Simulation summary

Calculations on TiBe5 (No. 191) with derived from ABINIT (r²SCAN) and from the RPA on formation and cohesion (on PBE's orbitals) yield a random-phase approximation (RPA) correction to the energy of formation of 0.01 eV atom⁻¹.
With r²SCAN+rVV10, we obtain for Be2I3Br (No. 4) a net magnetic moment μ of 0.0 μB/atom.
With DFT (PBE), we obtain for NaCeS2 (No. 166) a bulk modulus K of 38 GPa.
With G0W0 from r²SCAN (with r²SCAN's spin-orbit coupling added), we obtain for Se4S5 (No. 5) a computed spin-orbit-corrected G0W0 minimum direct gap of 2.78 eV and a computed Eg,dir − Eg (G0W0+SOC) of 0.17 eV.
Calculations on RbRu2O5(OH) (No. 8) with r²SCAN+rVV10 yield a volume per atom of 15 Å³/atom.
With r2SCAN meta-GGA, we obtain for CuTaS2 (No. 160) a shear modulus G of 59.5 GPa and a modulus of elasticity of 155 GPa.
Calculations on tetragonal inverse Heusler Mn2RhSn with r2SCAN meta-GGA yield a volume per atom of 16 Å³/atom.
With r²SCAN+rVV10, we obtain for Rb3TaTe5 (P-62m) a net magnetic moment μ of 0.0 μB/atom.
Calculations on Ni2Mn3V3O12 (R3) with r²SCAN+rVV10 yield a volume per atom of 10 Å³/atom.
When MnAs (NiAs type, P63/mmc) is measured, the saturation moment per atom is 1.7 μB (0 K). Calculations on MnAs (manganese arsenide) (No. 216) with r2SCAN meta-GGA yield a net magnetic moment μ of 2.0 μB/atom.
Calculations on NaSrAs (No. 189) with r2SCAN meta-GGA yield an E_f of -1.1 eV atom⁻¹.
With the learned potential PET-MAD, at its own relaxed structure and not DFT's, we obtain for Li2Ga2Si3O10 (P1) a volume V after geometry optimisation with a machine-learned force field of 19.78 Å³/atom, a formation energy ΔEf with structures relaxed and evaluated by a machine-learned interatomic potential of -2.502 eV atom⁻¹ and a formation energy with respect to competing phases, with relaxations and energies from the same ML interatomic potential of 174 meV per atom.
With PBEsol+U+V, we obtain for alpha-Fe2O3 (R-3c) (element: Fe) an average Hubbard interaction ⟨U⟩ by the linear-response (LR) method of 6.19 eV, an average intersite interaction V with the ligands from linear-response theory of 1.06 eV and a PBEsol+U+V d-orbital weight at the VBM of 16 %.
Experimentally, FeB (Pnma) has a volume of 8.23 Å³/atom (300 K, diffraction). Calculations on B27 iron monoboride with r2SCAN meta-GGA yield a volume per atom of 8 Å³/atom.
With r²SCAN+D4, we obtain for GeHCl2F (No. 14) a net magnetic moment μ of 0.0 μB/atom.
With HSE06 hybrid DFT, we obtain for Tl2MgO4 (No. 227) a volume per atom of 14 Å³/atom.
With r2SCAN meta-GGA, we obtain for K2Cu2NiO4 (No. 12) an E_f of -1.1 eV atom⁻¹.
With r²SCAN+rVV10, we obtain for CdV2O5Cl2 (No. 12) a shear modulus G of 25 GPa and a modulus of elasticity of 65 GPa.
With r2SCAN meta-GGA, we obtain for CrOs2Be (No. 225) an E_f of 0.0 eV atom⁻¹.
Calculations on Mg2Rh10H3 (P-3m1) with r2SCAN meta-GGA yield a theoretical density of 10.20 g/cm³, an energy relative to competing phases of 23 meV per atom, a cohesive energy Ec of 4.49 eV atom⁻¹ and a DOS at EF of 0.72 per eV per atom.
Calculations on MnAgAs (No. 189) with r2SCAN meta-GGA yield a maximum local magnetic moment of 3.96 μ_B, a net magnetization of 0.00 T, a modulus of the electron spin polarization P(EF) of 0.0 % and a lowest energy among non-FM spin configurations, referenced to FM of -217.1 meV per magnetic atom.
Calculations on HfTa4C5 (P63/mmc) with DFT (PBE) yield a net magnetic moment μ of 0.0 μB/atom.
With r2SCAN meta-GGA, we obtain for SrCaLa (No. 164) a volume per atom of 45 Å³/atom.
In experiments on CrO(OH) (R3m), the volume is 8.56 Å³/atom (300 K, diffraction). Calculations on CrO(OH) (chromium oxyhydroxide) (No. 160) with PBE+U yield a volume per atom of 9 Å³/atom.